First-principles data

CaMg2Bi2 (space group P-3m1), at 1 GPa by DFT (r2SCAN) -> lattice constant a 4.712 Å, lattice constant c 7.632 Å, density 5.734 g/cm³, mean distance to the nearest neighbour 2.974 Å, shortest distance from Ca to its first shell of neighbours 3.286 Å, longest distance from Ca to its first shell of neighbours 3.286 Å; vs measured: CaMg2Bi2 (Al2CaSi2 type, P-3m1) at ambient pressure: a = 4.73, c = 7.68 Å (X-ray diffraction), density = 5.8 g/cm³ (direct density measurement)
W4SeS3Te4 (space group Cm, no. 8) by SOGGA -> calculated band gap 0.96 eV
Sn5Se7 (space group C2/m) by DFT (PBEsol) -> density of states within about 0.4 eV of the Fermi level 0.313 states/eV per atom, shear modulus (Hill average) 17.49 GPa, Young's modulus (Hill average) 45.57 GPa, Poisson's ratio (Hill average) 0.303, longitudinal speed of sound in a polycrystal 3.185 km/s, transverse speed of sound in a polycrystal 1.694 km/s
Gd3GaO (space group P-4m2, no. 115) by DFT (r2SCAN) -> magnetic moment 0.00 μB per atom
chalcopyrite copper gallium telluride (space group I-42d, no. 122), uniaxial ε_[001] = +1.5%, ε⊥ = 0 by MACE-MPA-0 (machine-learned potential) -> energy relative to the unstrained cell 1.346 meV/atom, uniaxial stress, positive in tension 1.005 GPa
Ti2TaZn (space group P4/mmm, no. 123) by hybrid DFT (HSE06) -> calculated band gap 0.00 eV
titanium diselenide (TiSe2) (space group P63mc, no. 186), +1.6% isotropic strain within the (0001) plane by HSE06+D3(BJ) -> volume 21.1 Å³ per atom; vs measured: unstrained TiSe2 (P-3m1): volume = 21.60 Å³/atom (diffraction)
NaBeAs (space group P4/nmm, no. 129) by hybrid DFT (HSE06) -> lowest optical phonon at the zone centre (negative if imaginary) 110.0 cm⁻¹
Au3Al (space group P-6m2) by WC -> density of states within about 0.2 eV of the Fermi level 0.193 states/eV per atom, mean Fermi velocity 9.427 10⁵ m/s
K2NaAgF6 (space group Fm-3m, no. 225), in the unit cell of K2NaCuF6 by SevenNet-0 (machine-learned potential) -> lowest optical phonon at the zone centre (negative if imaginary) -82.83 cm⁻¹
Y2TeS (space group R3m, no. 160) by DFT (r2SCAN) -> elastic Debye temperature 333.9 K
6H-cadmium iodide (space group P3m1, no. 156) by DFT-LDA -> volume 34.2 Å³ per atom; vs measured: CdI2 (R-3m): volume = 35.47 Å³/atom (diffraction)
In2P2S2TeSe5 (space group P1, no. 1) by DFT (r2SCAN) -> density 4.189 g/cm³, mean distance to the nearest neighbour 2.236 Å, lattice constant a 6.413 Å, lattice constant b 6.423 Å, lattice constant c 8.496 Å, mean distance from Se to its nearest neighbour 2.217 Å
Sc2AuAl3 (space group Pmm2) by DFT (r2SCAN) -> formation energy -0.65 eV per atom
TlRbBi2S4 (space group C2, no. 5) by hybrid DFT (HSE06) -> volume 32.5 Å³ per atom
cubic calcium zirconate (space group Pm-3m, no. 221) by MACE-MPA-0 (machine-learned potential) -> volume 14.4 Å³ per atom; vs measured: volume = 12.99 Å³/atom (diffraction)